Computed values

HSE06 gives monoclinic Ga2Ca3P4 (space group C2/c) a theoretical electronic band gap of 1.7 eV.

HSE06+D3 predicts that CdI2-type germanium diiodide has a theoretical electronic band gap of 2.5 eV. When it is measured, the band gap is 2.59 eV (optical measurement).

DD-r2SCANH with spin-orbit coupling gives Ti3GeO8 (space group C222) a theoretical electronic band gap of 4.4 eV.

HSE06 predicts that trigonal ZrBaTeO6 (space group P-31c) has a theoretical electronic band gap of 4.7 eV.